DFT results

| Formula | Space group | System | measured | Functional | Remark | Result |
|---|---|---|---|---|---|---|
| kesterite-type Cu2GeS4Zn | - | Be substituting for Cu (Be_Cu) (site 1 of 2), 1 of 8 replaced | undoped Cu2GeS4Zn (I-4): band gap 2.25 eV (single crystal, spectroscopic ellipsometry at room temperature) | HSE06 hybrid DFT | - | computed largest Eg near the Fermi energy 1.686 eV; computed energy of the lowest unoccupied state relative to the highest occupied state 0.000 eV |
| BaSbAsO6 | P312 | (11-20) surface, 7.7 Å film | - | r2SCAN+rVV10 | - | EA 4.21 eV |
| Ag3Hg | Pm-3m | - | - | WC | - | N(E) within ~0.4 eV of EF 0.272 states/eV per atom |
| F5MgNi | C2/c | neutral antisite Mg on the Ni sublattice (Mg_Ni), simulation box of 28 atoms | - | CAM-B3LYP | not the ground state; doubtful: the run may have ended in a false, metastable or unconverged electronic or spin state | computed largest Eg near the Fermi energy 2.914 eV; computed energy of the lowest unoccupied state relative to the highest occupied state 0.000 eV; maximum site-projected spin moment 0.794 μB |
| AgCuAl | I4mm | (100) surface, 6.3 Å film | - | DFT (PBEsol) | - | N(E) within ~0.2 eV of EF 0.400 states/eV per atom |
| AsLi2S3SeTl | Cm | - | - | SCAN0 | - | average volume per atom 23.1 Å³/atom |
| Ni2P2Sr(100) | I4/mmm | 3.9 Å thin film | - | DFT (PBEsol) | - | N(E) within ~0.2 eV of EF 0.545 states/eV per atom |
| Al4Cu3Pt2 | P2/m | neutral vacant Cu site (Va_Cu) (next to 5 Al, 2 Cu and 3 Pt), simulation box of 36 atoms | - | r2SCAN meta-GGA | - | mean radial displacement of the defect's first coordination shell (positive outward) -0.054 Å; maximum displacement of a host atom from its unrelaxed position 0.324 Å |
| VRh3 | Pm-3m | (111) surface, 6.5 Å film | - | r2SCAN meta-GGA | - | surface energy γ 2.52 J m⁻² |
| TiAl3-type Pd3In | I4/mmm | Hg substituting for In, 1 in 8 | - | r2SCAN meta-GGA | - | N(E) within ~0.4 eV of EF 0.517 states/eV per atom |
| RuCo2Ni | R3m | (11-20) surface, 7.6 Å film | - | HSE06 hybrid DFT | doubtful: the run may have ended in a false, metastable or unconverged electronic or spin state | N(E) within ~0.2 eV of EF 0.298 states/eV per atom; spin polarisation in the vicinity of the Fermi level -1.80 %; maximum site-projected spin moment 2.234 μB |
| CCo4Ga2Mn2(101) | I4/mmm | 4.2 Å thin film | - | DFT (PBEsol) | - | WF 4.87 eV |
| Cr3Ge | Pm-3n | Pb substituting for Ge, 1 in 8 | - | SG4 | - | N(E) within ~0.4 eV of EF 0.804 states/eV per atom |
| HfAuIn | P-6m2 | Al substituting for In, 1 in 12 | - | HISS | doubtful | N(E) within ~0.4 eV of EF 0.352 states/eV per atom |
| B8Cr7Mo8Ni | Cm | - | - | r2SCAN meta-GGA | - | average volume per atom 10.7 Å³/atom |
| BiLa2Pd2 | P4/mbm | neutral vacant La site (Va_La), simulation box of 30 atoms | - | r2SCAN+SOC | - | N(E) within ~0.4 eV of EF 0.565 states/eV per atom |
| Hf2Ir5Ta | Pbam | - | - | BEEF-vdW | doubtful: it includes the strain energy of another functional's geometry | E_form -0.81 eV per atom |
| As2Se3 | C2/m | Nb substituting for As (Nb_As) (3-fold site), 1 of 12 replaced | - | DFT-LDA | doubtful | total spin moment per cell 0.498 μB; maximum site-projected spin moment 0.354 μB |
| MgHgZn2S4 | R3m | - | - | PET-OMat-S (machine-learned potential) | - | average volume per atom 22.5 Å³/atom |
| Co11Pd3 | P3m1 | - | - | HSE06 hybrid DFT | doubtful | E_form -0.19 eV per atom |
| Pd7Ni5 | C2/m | (100) surface, 10.9 Å film | - | DFT (PBEsol) | - | WF 5.10 eV |
| BaO4Pd3 | Pm-3n | - | - | r2SCAN meta-GGA | - | crystal density 8.099 g/cm3; mean distance to the closest neighbouring atom 2.172 Å; a-axis length 5.976 Å; average distance between Pd and its 4 nearest neighbours 2.113 Å |
| Rb2Se2Te(110) | Cmc2_1 | 19.0 Å thin film | - | HSE06 hybrid DFT | - | mean distance to the closest neighbouring atom 2.937 Å; geometric slab thickness excluding atomic radii 18.79 Å; shortest interatomic distance 2.522 Å |
| Al3Co2Rh(110) | P4/mmm | 4.1 Å thin film | - | HSE06 hybrid DFT | doubtful: it includes the strain energy of another functional's geometry | surface energy γ 1.89 J m⁻² |
| CrNSiTi(11-20) | R3m | 7.2 Å thin film | - | HSE06 hybrid DFT | doubtful: this k-mesh is coarse for a metal | WF 3.51 eV |
| Hf3Mn2Pd(110) | P4/mmm | 6.7 Å thin film | - | DFT (PBEsol) | - | WF 4.25 eV |
| Al3As4GaIn2Sb2 | P1 | - | - | DFT (PBEsol) | doubtful: it relaxed to a cell whose proportions differ from the given one's by over 8% | average volume per atom 26.4 Å³/atom |
| Fe5NiPd3Pt(110) | P4mm | 7.5 Å thin film | - | r2SCAN+rVV10 | - | net spin moment 1.80 Bohr magnetons per atom |
| Ag9Cu2Ti16 | C2/m | pair in the far arrangement | - | HSE06 hybrid DFT | - | N(E) within ~0.4 eV of EF 0.508 states/eV per atom |
| SiSn | Fmmm | neutral Sn-on-Si antisite, 48-atom cell | - | r2SCAN meta-GGA | - | N(E) within ~0.4 eV of EF 0.099 states/eV per atom |
| F6ReZn | R-3 | - | - | DFT (PBEsol) | doubtful | orientationally averaged effective hole mass (harmonic average) 5.420 mₑ |
| AgCuTi2Zr2 | P4mm | - | - | r2SCAN meta-GGA | - | vt (polycrystal) 2.518 km s⁻¹; Debye temperature derived from elastic moduli 319.5 K |